InGa2As3 (P3m1) was studied in DFT (PBEsol), where its density equals 5.400 g/cm³, its mean distance to the nearest neighbour equals 2.495 Å, its lattice constant a equals 4.090 Å, its lattice constant c equals 20.34 Å and its mean distance from the As site to its 4 nearest neighbours equals 2.519 Å.
Within DFT (PBEsol), ordered Mg0.125Hg0.875O (P3m1, No. 156) is found to have a density of 9.781 g/cm³, a mean distance to the nearest neighbour of 2.132 Å, a lattice constant a of 3.510 Å, a lattice constant c of 24.77 Å and a mean distance from the Hg site to its 4 nearest neighbours of 2.244 Å.
Mg3Sc (Pm-3m, No. 221) was studied in DFT (PBEsol), where its density equals 2.176 g/cm³, its mean distance to the nearest neighbour equals 3.168 Å, its lattice constant a equals 4.480 Å and its mean distance from the Sc site to its 12 nearest neighbours equals 3.168 Å.
Within r2SCAN+D3(BJ), H12CuGeN2O6 (P-1, No. 2) is found to have a density of 2.962 g/cm³, a mean distance to the nearest neighbour of 1.083 Å, a lattice constant a of 4.660 Å, a lattice constant b of 5.342 Å, a lattice constant c of 6.440 Å and a mean distance from the Ge site to its 6 nearest neighbours of 1.902 Å.
Within DFT (PBE), BiSbS3 (Pmc2_1, No. 26) is found to have a density of 5.349 g/cm³, a mean distance to the nearest neighbour of 2.591 Å, a lattice constant a of 3.948 Å, a lattice constant b of 11.17 Å, a lattice constant c of 12.02 Å and a mean distance from the S site to its first shell of neighbours of 2.785 Å.
WPtS4 (P-6m2) was studied in r2SCAN+D3(BJ), where its density equals 7.521 g/cm³, its mean distance to the nearest neighbour equals 2.419 Å, its lattice constant a equals 3.261 Å, its lattice constant c equals 12.16 Å and its mean distance from the Pt site to its 6 nearest neighbours equals 2.410 Å.
Nb (Im-3m) was studied in DFT (PBE), where its density equals 8.532 g/cm³, its mean distance to the nearest neighbour equals 2.864 Å, its lattice constant a equals 3.307 Å and its mean distance from the Nb site to its 8 nearest neighbours equals 2.864 Å. As measured, it has a density of 8.55 g/cm³ (cubic) and a = 3.301 Å (bcc, 298 K).
Within DFT (PBEsol), Sr2NbTiO6 (P4/mmm, No. 123) is found to have a density of 5.511 g/cm³, a mean distance to the nearest neighbour of 2.121 Å, a lattice constant a of 3.961 Å, a lattice constant c of 7.911 Å and a mean distance from the Nb site to its 6 nearest neighbours of 1.985 Å.
Within DFT (PBEsol), Hf5Al2C3 (R-3m, No. 166) is found to have a density of 10.53 g/cm³, a mean distance to the nearest neighbour of 2.390 Å, a lattice constant a of 3.253 Å, a lattice constant c of 50.73 Å and a mean distance from the Hf site to its first shell of neighbours of 2.263 Å.
PbZnTe2 (P-6m2) was studied in rev-vdW-DF2, where its density equals 5.684 g/cm³, its mean distance to the nearest neighbour equals 2.785 Å, its lattice constant a equals 4.348 Å, its lattice constant c equals 18.83 Å and its mean distance from the Te site to its first shell of neighbours equals 2.823 Å.
CaGa2 (I4_1/amd, No. 141) was studied in DFT (PBEsol), where its density equals 4.513 g/cm³, its mean distance to the nearest neighbour equals 2.707 Å, its lattice constant a equals 4.206 Å and its shortest distance from Ga to another atom equals 2.450 Å.
ordered PbZr0.5Ti0.5O3 (P4mm, No. 99) was studied in DFT (PBEsol), where its density equals 7.966 g/cm³, its mean distance to the nearest neighbour equals 2.035 Å, its lattice constant a equals 5.629 Å, its lattice constant c equals 4.272 Å and its shortest distance from Pb to another atom equals 2.518 Å.
CSi2O6 (C2, No. 5) was studied in DFT (LDA), where its density equals 3.013 g/cm³, its mean distance to the nearest neighbour equals 1.479 Å, its lattice constant a equals 7.472 Å, its lattice constant b equals 4.803 Å, its lattice constant c equals 5.043 Å and its β of the conventional cell equals 91.26 °.
ordered Mg0.5Zn0.5O (P3m1, No. 156) was studied in DFT (r2SCAN), where its density equals 5.314 g/cm³, its mean distance to the nearest neighbour equals 2.110 Å, its lattice constant a equals 2.998 Å and its lattice constant c equals 14.65 Å.
CoNiSi (P3m1, No. 156) was studied in DFT (PBEsol), where its density equals 7.731 g/cm³, its mean distance to the nearest neighbour equals 2.302 Å, its lattice constant a equals 3.850 Å, its lattice constant c equals 4.877 Å and its mean distance from the Si site to its 11 nearest neighbours equals 2.437 Å.
AlW3 (R-3m, No. 166) was studied in DFT (PBEsol), where its density equals 15.48 g/cm³, its mean distance to the nearest neighbour equals 2.748 Å, its lattice constant a equals 5.576 Å, its lattice constant c equals 20.74 Å and its mean distance from the Al site to its 12 nearest neighbours equals 2.809 Å.
Within DFT (PBE), SnSiO4 (P21/c) is found to have a density of 5.754 g/cm³, a mean distance to the nearest neighbour of 1.833 Å, a lattice constant a of 5.332 Å, a lattice constant b of 4.599 Å, a lattice constant c of 5.347 Å and a β of the conventional cell of 111.9 °.
manganese aluminum (Pm-3m, No. 221) was studied in DFT (LDA), where its density equals 5.674 g/cm³, its mean distance to the nearest neighbour equals 2.497 Å, its lattice constant a equals 2.883 Å and its mean distance from the Al site to its 8 nearest neighbours equals 2.497 Å. When it is measured, a = 2.98 Å (CsCl type). When MnAl (τ (L1_0), P4/mmm) is measured, the density is 5.2 g/cm³.
Within DFT (PBEsol), NiCo2Se4 (Fd-3m, No. 227) (biaxially strained by -1% in the (001) plane) is found to have a density of 7.202 g/cm³, a mean distance to the nearest neighbour of 2.272 Å, a shortest distance from Ni to its first shell of neighbours of 2.247 Å, a longest distance from Ni to its first shell of neighbours of 2.247 Å and a strain normal to the (001) plane of 0.919 %.
barium yttrium tantalate (Fm-3m, No. 225) was studied in DFT (r2SCAN), where its density equals 7.020 g/cm³, its mean distance to the nearest neighbour equals 2.220 Å, its lattice constant a equals 8.462 Å and its mean distance from the Y site to its 6 nearest neighbours equals 2.235 Å. Measurements on it find a = 8.423 Å (powder, X-ray diffraction).
Within DFT (PBEsol), Zr4C3N (R-3m, No. 166) is found to have a density of 6.867 g/cm³, a mean distance to the nearest neighbour of 2.301 Å, a lattice constant a of 3.288 Å, a lattice constant c of 32.14 Å and a mean distance from the Zr site to its 6 nearest neighbours of 2.324 Å.
NbTaCSi (R3m, No. 160) was studied in DFT (PBE), where its density equals 9.168 g/cm³, its mean distance to the nearest neighbour equals 2.326 Å, its lattice constant a equals 3.162 Å, its lattice constant c equals 19.70 Å and its mean distance from the Nb site to its 3 nearest neighbours equals 2.184 Å.
B2 MnNi (Pm-3m) (+2.4% biaxial strain in the (110) plane) was studied in DFT (PBE) (remark: not the ground state), where its density equals 7.552 g/cm³, its mean distance to the nearest neighbour equals 2.497 Å, its shortest distance from Ni to its first shell of neighbours equals 2.497 Å, its longest distance from Ni to its first shell of neighbours equals 2.568 Å and its strain normal to the (110) plane equals -1.900 %.
Within DFT (PBEsol), lanthanum dititanate pyrochlore (biaxially strained by -1% in the (001) plane) is found to have a density of 5.857 g/cm³, a mean distance to the nearest neighbour of 2.045 Å, a shortest distance from Ti to its first shell of neighbours of 1.966 Å, a longest distance from Ti to its first shell of neighbours of 1.980 Å and a strain normal to the (001) plane of 0.890 %. In experiments on unstrained La2Ti2O7 (P21), the density is 5.6 g/cm³.
ordered Na0.5Li0.5Se (P3m1, No. 156) was studied in DFT (PBEsol), where its density equals 3.549 g/cm³, its mean distance to the nearest neighbour equals 2.654 Å, its lattice constant a equals 4.422 Å, its lattice constant c equals 10.38 Å and its mean distance from the Se site to its first shell of neighbours equals 2.458 Å.
Li3Ca3CdPb (R-3m, No. 166) was studied in DFT (PBEsol), where its density equals 3.555 g/cm³, its mean distance to the nearest neighbour equals 3.301 Å, its lattice constant a equals 6.858 Å, its lattice constant c equals 15.85 Å and its mean distance from the Li site to its 12 nearest neighbours equals 3.365 Å.
Within DFT (PBEsol), In3BN4 (P3m1, No. 156) is found to have a density of 6.492 g/cm³, a mean distance to the nearest neighbour of 1.930 Å, a lattice constant a of 3.331 Å, a lattice constant c of 10.94 Å and a mean distance from the B site to its 4 nearest neighbours of 1.859 Å.
Zr3VTi4Si8 (Pmm2, No. 25) was studied in DFT (PBE), where its density equals 4.817 g/cm³, its mean distance to the nearest neighbour equals 2.608 Å, its lattice constant a equals 3.720 Å, its lattice constant b equals 7.443 Å, its lattice constant c equals 9.223 Å and its mean distance from the V site to its 12 nearest neighbours equals 2.786 Å.
Within DFT (PBEsol), sudburyite (PdSb) (P63/mmc) (remark: doubtful) is found to have a density of 9.410 g/cm³. In the lab, it shows a density of 9.37 g/cm³ (sudburyite, directly measured).
Within DFT (LDA), ordered BaZr0.5Ti0.5O3 (Fm-3m, No. 225) (under uniaxial strain of +3% in the [001] direction) is found to have a density of 6.305 g/cm³, a mean distance to the nearest neighbour of 2.153 Å, a shortest distance from Zr to its first shell of neighbours of 2.072 Å, a longest distance from Zr to its first shell of neighbours of 2.131 Å and a mean transverse strain of -0.642 %.
MnFeCoNi (Pmmm) was studied in DFT (PBE), where its density equals 7.963 g/cm³, its mean distance to the nearest neighbour equals 2.481 Å, its lattice constant a equals 2.912 Å, its lattice constant b equals 4.017 Å, its lattice constant c equals 4.072 Å and its mean distance from the Co site to its 12 nearest neighbours equals 2.614 Å.
Within r2SCAN+rVV10, tin monoxide (Pmn2_1, No. 31) is found to have a density of 5.921 g/cm³, a mean distance to the nearest neighbour of 2.124 Å, a lattice constant a of 3.312 Å, a lattice constant b of 5.770 Å, a lattice constant c of 3.954 Å and a shortest distance from Sn to another atom of 2.124 Å. As measured, SnO (tP4, P4/nmm) has a density of 6.45 g/cm³.